1. strontium ruthenium tin oxide Sr2RuSnO6 (#12), +3% uniaxial strain along [001]: DFT (PBE) a 9.883 Å, b lattice parameter 5.624 Å, c-axis lattice parameter 5.944 Å, theoretical density 6.115 g/cc, average nearest-neighbor distance ⟨dNN⟩ 2.133 Å, shortest Sn–neighbor distance in the first coordination shell 2.076 Å
2. AsI3 (#162): PBE+D3(BJ) theoretical density 5.165 g/cc, average nearest-neighbor distance ⟨dNN⟩ 2.866 Å, a 7.059 Å, c-axis lattice parameter 6.789 Å, As-site bond length averaged over the 6 nearest neighbours 2.866 Å [measured: AsI3 (hexagonal, R-3): density 4.73 g/cm³ (298 K)]
3. zinc blende AlSb, +3% biaxial strain in the (111) plane: RPBE ΔE vs. the undeformed cell 17.39 meV per atom, direction-averaged in-plane stress σip (positive for tension) 2.860 GPa
4. KCoFeF6 (P321): DFT (r2SCAN) maximum spin magnetic moment on a single atom 4.260 Bohr magnetons
5. beta-Y2Si2O7, +1% uniaxial strain along [001]: DFT (PBE) mean atomic volume 13 Å^3/atom [measured: unstrained Y2Si2O7 (C2/m): volume 12.91 Å³/atom (100 K, diffraction)]
6. indium gallium aluminum phosphide InGaAlP3 (#44), -1% biaxial strain in the (001) plane: MACE-MPA-0 (machine-learned potential) ΔE vs. the undeformed cell 1.582 meV per atom, direction-averaged in-plane stress σip (positive for tension) -1.120 GPa
7. magnesium aluminum nitride Mg3Al2N4 (#15), -1.2% uniaxial strain along [100]: DFT (PBEsol) mean atomic volume 11 Å^3/atom
8. cobalt tin silicide Co3Sn3Si (#8): DFT (PBEsol) mean atomic volume 16 Å^3/atom
9. aluminum arsenide AlAs (#166), on the lattice of AlSb: SCAN computed energy gap 0.0 eV [measured: unstrained AlAs (F-43m): band gap 2.16 eV (approximate)]
10. barium sulfide BaS (#194): DFT (PBEsol) a 4.375 Å, c-axis lattice parameter 7.683 Å, theoretical density 4.417 g/cc, average nearest-neighbor distance ⟨dNN⟩ 3.173 Å, shortest S–neighbor distance in the first coordination shell 3.173 Å, distance from S to its farthest first-shell neighbor 3.173 Å [measured: BaS (phase not stated): density 4.25 g/cm³ (cubic)]
11. cadmium indium aluminum oxide CdInAlO4 (#74): SevenNet-l3i5 (machine-learned potential) mean atomic volume 13 Å^3/atom
12. strontium titanium tin oxide Sr2TiSnO6 (#87), +2% uniaxial strain along [110]: SevenNet-0 (machine-learned potential) ΔE vs. the undeformed cell 3.283 meV per atom, uniaxial stress (tension positive) 3.976 GPa
13. Zn3YPAs2 (#187), +0.75% biaxial strain in the (11-20) plane: PET-OMAD-S (machine-learned potential) mean atomic volume 26 Å^3/atom
14. Ti (#191), +1% uniaxial strain along [11-20], other dimensions held: PET-OMAD-S (machine-learned potential) lowest q = 0 optical phonon frequency ν_opt (minus sign if imaginary) 110.5 1/cm
15. cobalt aluminum oxide CoAlO3 (#148): DFT (PBEsol) (remark: doubtful) hole conductivity effective mass (directional harmonic mean) 4.361 m_e
16. magnesium zinc telluride MgZn3Te4 (#38): PBE+D3(BJ) mean atomic volume 30 Å^3/atom
17. TaVO5 (Pmn21): DFT (PBEsol) E_f -2.6 eV per atom
18. SiSn (#6): DFT (PBE) mean atomic volume 28 Å^3/atom
19. rock salt CsBr (#225): DFT (r2SCAN) theoretical density 3.602 g/cc, average nearest-neighbor distance ⟨dNN⟩ 3.661 Å, a 7.321 Å, Br-site bond length averaged over the 6 nearest neighbours 3.661 Å [measured: a = 7.23 Å (β, rock-salt); CsBr (Pm-3m): density 4.46 g/cm³ (single crystal, 298 K)]
20. WSTe (#160): optB88-vdW computed energy gap 0.6 eV
21. Cs2GeCl6 (Fm-3m), -0.75% biaxial strain in the (001) plane: DFT (PBEsol) ΔE vs. the undeformed cell 0.287 meV per atom, direction-averaged in-plane stress σip (positive for tension) -0.147 GPa
22. NiAs-type SnPt (#194): SCAN DOS near EF (about ±0.2 eV) 0.336 states/eV per atom, mean carrier speed at the Fermi energy 10.43 10⁵ m/s
23. GeSi5N8 (#6), -1% biaxial strain in the (010) plane: PET-OMAD-S (machine-learned potential) ΔE vs. the undeformed cell 3.381 meV per atom, direction-averaged in-plane stress σip (positive for tension) -5.065 GPa
24. InGaSiGeO7 (#1): DFT (r2SCAN) mean atomic volume 11 Å^3/atom
25. tantalum vanadium nitride TaVN2 (#44): PW91 computed energy gap 0.0 eV
26. MgAl2ZrO6 (P4/mmm): PBE0@PBE computed minimum direct band gap 5.402 eV
27. Sn2Ge3SiN8 (#5): DFT (PBE) mean atomic volume 12 Å^3/atom
28. MnTe2 (P63/mmc): LDA (VWN) computed energy gap 0.0 eV
29. HfTiS4 (P-4m2): DFT (r2SCAN) hole conductivity effective mass (directional harmonic mean) 0.343 m_e
30. B2 RuTi (Pm-3m): DFT-LDA DOS near EF (about ±0.2 eV) 0.261 states/eV per atom, mean carrier speed at the Fermi energy 7.080 10⁵ m/s
31. InBNAs (#156): r2SCAN+rVV10 (remark: doubtful: two programs disagree under rev-vdW-DF2) c-axis lattice parameter 10.24 Å
32. InGaAl2O6 (R3), at 7.5 GPa: WC mean atomic volume 10 Å^3/atom